DFT results

According to r2SCAN+rVV10, Ta2MoNi [P4/mmm] has a DOS near E_F (about ±0.2 eV) of 0.856 states/eV per atom and a mean carrier speed at the Fermi energy of 3.440 10⁵ m/s.
According to PET-OMAD-S (machine-learned potential), β-Y2Si2O7 [C2/m] (+0.75% biaxial strain in the (100) plane) has a strain energy E_s of 0.803 meV per atom and a mean in-plane normal stress in the tension-positive convention of 1.347 GPa.
At the DFT-PBEsol level, CsH2N [Cm] ((100) biaxial strain, ε = +1%) shows an average volume per atom of 18.3 Å³/atom.
According to hybrid DFT (HSE06), Hf3Zr3AuSn [R3] has a theoretical band gap of 0.00 eV.
At the DFT (r2SCAN) level, NiGaF6 [R-3] (remark: without LO-TO splitting) shows a top zone-centre optical mode of 632 cm⁻¹.
According to DFT (r2SCAN), GaAl4PSb4 [R3m] (+3% biaxial strain in the (0001) plane, other dimensions held) has a lowest zone-center optical phonon frequency (negative if imaginary) of 40.26 cm⁻¹.
At the DFT (r2SCAN) level, Ir4NiPd3Si4 [I-42m] (remark: without LO-TO splitting) shows a top zone-centre optical mode of 466 cm⁻¹.
According to PBEsol+DMFT, B2 RuAl [Pm-3m] has a largest paramagnetic-state d-shell local moment at long times of 0.144 Bohr magnetons, a largest instantaneous d-electron local moment of 1.410 Bohr magnetons and a quasiparticle mass enhancement of 1.204.
At the AM05 level, TaO [P4/nmm] (+2.4% uniaxial strain along [001]) shows a DOS near E_F (about ±0.2 eV) of 0.612 states/eV per atom, a mean carrier speed at the Fermi energy of 4.162 10⁵ m/s, a strain energy E_s of 5.154 meV per atom and an applied uniaxial stress (σ > 0 for tension) of 5.490 GPa.
At the PET-OMAD-S+D3(BJ) (machine-learned potential) level, P2SSe2 [C2/m] (remark: doubtful: it relaxed to a cell whose proportions differ from the given one's by over 8%) shows a lowest zone-center optical phonon frequency (negative if imaginary) of 75.04 cm⁻¹.
At the SG4 level, BeCd3S2Se2 [R3m] shows a hole effective mass (harmonic mean over directions) of 0.324 m_0.
At the B1WC level, 3R-molybdenum(IV) telluride (at 1.5 GPa) shows a theoretical direct gap E_g,dir of 1.803 eV. Experiment gives MoTe2 (P63/mmc) at ambient pressure a smallest direct gap of 1.03 eV (room-temperature photoluminescence).
At the SevenNet-0 (machine-learned potential) level, TlGaAl3As5 [Imm2] shows an enthalpy of formation of -0.34 eV atom⁻¹.
At the PET-MAD-S 1.6 (machine-learned potential) level, AuLi [Pmma] (remark: doubtful) shows a maximum phonon frequency at Γ (simulation cell) of 350.6 cm⁻¹.
According to r2SCAN-L, BaSiSe3 [C2/m] (remark: doubtful) has a hole effective mass (harmonic mean over directions) of 1.091 m_0.
At the hybrid DFT (HSE06) level, alpha-TiCr2 ((001) biaxial strain, ε = -3%) (remark: without LO-TO splitting) shows a top zone-centre optical mode of 433 cm⁻¹.
At the PBEsol+SOC level, ZrTaSi [P4/nmm] shows a DOS near E_F (about ±0.2 eV) of 0.447 states/eV per atom.
According to DFT-PBEsol, BaSn2O3 [Imma] has an average volume per atom of 21.1 Å³/atom.
According to r2SCAN+D3(BJ), InGaS3 [Cmc21] (+1.5% biaxial strain in the (010) plane, other dimensions held) has an avg. NN distance r_NN of 2.341 Å, a shortest Ga–neighbor distance in the first coordination shell of 2.245 Å and a d_max from Ga to its first coordination shell of 2.328 Å.
According to BEEF-vdW, W2Nb5 [R-3m] (on the lattice of Ta2Nb5) has a DOS near E_F (about ±0.2 eV) of 1.200 states/eV per atom.
According to DFT-PBEsol, BaCdSn2Te4 [P2/m] has a lowest zone-center optical phonon frequency (negative if imaginary) of -30.19 cm⁻¹.
At the PBEsol+SOC level, CoCu2In [P4/mmm] (remark: doubtful: the average over energy may be far from the value at the Fermi level itself, and can even change the other way) shows a DOS near E_F (about ±0.2 eV) of 0.442 states/eV per atom.
At the hybrid DFT (HSE06) level, VFeF6 [R-3] ((0001) biaxial strain, ε = -2%) shows a net spin moment of 0.38 μ_B/atom.
At the DD-PBE0 level, Ra4S3O [C2/m] shows a theoretical direct gap E_g,dir of 3.386 eV.
At the DFT-PBEsol level, ordered In0.5Ga0.5P [P3m1] (remark: without LO-TO splitting) shows a top zone-centre optical mode of 353 cm⁻¹. In experiments on In0.5Ga0.5P (alloy, F-43m), the highest zone-centre phonon is 372 cm⁻¹ (infrared transmission).
According to hybrid DFT (HSE06), SrTiF5 [C2/c] has a maximum local spin moment of 0.764 Bohr magnetons.
According to optPBE-vdW, RbCdP [P4/nmm] has an electron effective mass m* of 0.10 m_0.
At the SevenNet-0+D3(BJ) (machine-learned potential) level, lanthanum orthoniobate [P2/c] shows an enthalpy of formation of -3.17 eV atom⁻¹.
According to DFT (LDA), RbKNaBi [F-43m] has a Hill-averaged shear modulus G_H of 9.76 GPa, a Young's modulus (Voigt–Reuss–Hill average) of 24.94 GPa, a c11 of 28.98 GPa, a c12 of 13.49 GPa and a c44 of 11.39 GPa.
According to HISS, kesterite-type Cu2ZnGeTe4 has an average volume per atom of 27.2 Å³/atom.
According to DD-RSH-CAM, HfSnS4 [C2/c] has a theoretical direct gap E_g,dir of 1.942 eV.
At the PET-OMAD-S (machine-learned potential) level, YScP2 [P4/mmm] shows an average volume per atom of 20.2 Å³/atom.